Ag2(NO3)Br (Pnma): theory against experiment

### Volume
| source | value | notes |
|---|---|---|
| lab | 16.09 Å³/atom | diffraction |
| r2SCAN | 15.88 Å³/atom | calculated |

### Density
| source | value | notes |
|---|---|---|
| lab | 5.2 g/cm³ | single crystal |
| r2SCAN | 5.34 g/cm³ | calculated |